compound, symmetry, system, measured, method, result
LaVI5O16, P2_1/c, -, -, PBE0, μ_spin(V) 0.71 μB
LaAu2Ge2, I4/mmm, -, -, RPBE, E_form -0.6 eV per atom
Li2PbGeS4, I-42m, based on the r2SCAN crystal structure, band gap = 2.41 eV (tetragonal), HISS, calculated bandgap 3.4 eV
trippkeite copper(II) metaarsenite, -, -, -, r2SCAN+D3, E_form -1.1 eV per atom
ferric selenite, P6_3/m, -, -, HSEsol, calculated min. direct gap 3.69 eV
C14 HfAl2, P63/mmc, -, "a = 5.23, c = 8.651 Å (Zn2Mg type)", HSEsol, lattice constant a 5.213 Å; c-axis lattice parameter 8.615 Å
lithium ytterbium tungsten oxide LiYbW2O8, P2/c, -, -, hybrid DFT (HSE06), μ_spin(Yb) 0.98 μB
cubic cesium sodium iron chloride, -, -, "ordered moment = 3.4 μB (for Fe, 1.5 K, neutron powder diffraction)", MS2, μ_spin(Fe) 4.00 μB